Compound	Space group	Case	Method	Remark	Result	measured
Li2SnF6	P-31m	-	DFT (PBE)	-	calculated lowest direct band-gap energy E_dir 5.006 eV	-
Pb3GeSSe2Te	-	sheet, +1.5% uniaxial strain along a shortest lattice vector	LDA (VWN)	-	harmonic average of the effective mass of holes over crystal directions 0.262 m_e	-
HgZn2STe2	P3m1	-	DFT (PBE)	-	C44 16.65 GPa; polycrystalline Poisson's ratio ν (Hill average) 0.324; longitudinal sound velocity vl (polycrystalline) 3.325 km s⁻¹; polycrystalline transverse sound velocity 1.697 km s⁻¹; θD from the mean sound velocity 185.1 K	-
FeCoPtNi	Pmmm	-	PW91	-	volume per atom 12.5 Å^3/atom	-
Ge4S3SeTe4	P3m1	on the lattice of Sn4S3SeTe4	r2SCAN meta-GGA	-	calculated bandgap energy 0.00 eV	-
rhombohedral Bi2Se3	R-3m	-	PBE+D3	-	volume per atom 29.1 Å^3/atom	volume = 28.38 Å³/atom (diffraction)
NbCo3	Pm-3m	on the lattice of NbRu3	DFT (PBEsol)	-	θD from the mean sound velocity 364.8 K	-
PtSe2	-	sheet	HSE06@PBE	-	calculated lowest direct band-gap energy E_dir 2.023 eV	-
cubic BaTiO3	Pm-3m	-	PET-OMAD-S (machine-learned potential)	-	bulk modulus B 171 GPa	bulk modulus = 200 GPa (cubic perovskite)
SrTiI2	P-3m1	on the lattice of SrZrI2	DFT (PBEsol)	-	net spin moment 0.09 Bohr magnetons per atom	-
ordered Sn0.25Ge0.25Si0.5O2	C2/m	-	DFT (PBE)	-	volume per atom 9.6 Å^3/atom	-
ordered BiBr0.5I0.5Cl2	-	sheet, +1% biaxial strain in its plane	DFT (PBE)	doubtful	IP 7.27 eV	-
HfTi3O8	P2	-	GFN1-xTB (tight binding)	-	calculated bandgap energy 1.80 eV	-
CrNbN2	P-6m2	-	MACE-MPA-0 (machine-learned potential)	without LO-TO splitting	maximum zone-center phonon frequency (no LO-TO splitting) 489 cm⁻¹	-
LiW6Se8	R-3	-	GFN1-xTB (tight binding)	-	minimum optical phonon frequency ω_min at the Γ point (imaginary modes negative) -83.82 cm⁻¹	-
CoPt3GeSi3	Pm	-	PET-OMat-S (machine-learned potential)	-	isotropic shear modulus μ (Hill approximation) 67.24 GPa; Hill-averaged Young's modulus 177.9 GPa; polycrystalline Poisson's ratio ν (Hill average) 0.323; longitudinal sound velocity vl (polycrystalline) 4.782 km s⁻¹; polycrystalline transverse sound velocity 2.446 km s⁻¹; θD from the mean sound velocity 332.3 K	-
HfSn2S5Se	-	sheet, +1.5% biaxial strain in its plane	DFT (PBEsol)	doubtful	IP 6.42 eV	-
cubic Co3O4	-	-	r2SCAN meta-GGA	doubtful: it includes the strain energy of another functional's geometry	formation energy per atom -1.34 eV per atom	formation enthalpy = -216.3 kcal/mol (spinel, 298 K)
rock-salt TiN	Fm-3m	-	revTPSS	-	formation energy per atom -1.83 eV per atom	formation enthalpy = -1.752 eV/atom (cubic, 298 K)
InScAlN3	Cm	-	DFT (PBE)	-	mean bond length between the Sc site and its 4 nearest neighbours 2.093 Å	-
ordered Sn0.5Ge0.5	Imm2	+2% biaxial strain in the (010) plane	DFT (PBE)	-	calculated bandgap energy 0.00 eV	-
ZrSnTe4	-	sheet	DFT (PBE)	-	unit-cell edge length a 3.990 Å; unit-cell parameter b 7.271 Å; mean NN distance 2.927 Å; thickness excluding van der Waals radii 3.581 Å; shortest Te nearest-neighbour distance 2.917 Å; longest Te bond length in the first coordination shell 3.064 Å	-
CoNiCu2	P4mm	-	EAM (force field)	-	bulk modulus B 137 GPa	-
Sn7CuO8	Cm	-	vdW-DF-C09	doubtful	volume per atom 17.6 Å^3/atom	-
ordered HgS0.5Se0.5	P3m1	+1% biaxial strain in the (0001) plane	Stillinger-Weber (force field)	-	volume per atom 26.9 Å^3/atom	-
cubic perovskite KNiF3	-	-0.8% biaxial strain in the (001) plane	DFT (PBEsol)	doubtful	minimum optical phonon frequency ω_min at the Γ point (imaginary modes negative) 142.4 cm⁻¹	-
InCuO	C2/m	-	DFT (PBE)	without LO-TO splitting	maximum zone-center phonon frequency (no LO-TO splitting) 634 cm⁻¹	-
Tb3Fe2Pd2Pb4	Immm	-	DFT (PBE)	-	formation energy per atom -0.16 eV per atom	-
SnGe3	P-6m2	+2% biaxial strain in the (0001) plane	r2SCAN meta-GGA	-	strain energy Es 8.176 meV/atom; average in-plane stress (tensile positive) 2.678 GPa	-
Pb6S5Se	C2/m	+3% biaxial strain in the (001) plane	DFT (PBEsol)	-	strain energy Es 13.38 meV/atom; average in-plane stress (tensile positive) 2.650 GPa	-
YNbO4	P2/c	+1.5% biaxial strain in the (010) plane	HSE06@PBE	-	calculated lowest direct band-gap energy E_dir 5.707 eV	unstrained YNbO4 (monoclinic fergusonite, C2/c): band gap = 4.55 eV (powder, UV-vis diffuse reflectance)
Re2VS4Se2	-	sheet	DFT (PBEsol)	-	density of states within about 0.2 eV of the Fermi energy 0.395 states/eV per atom	-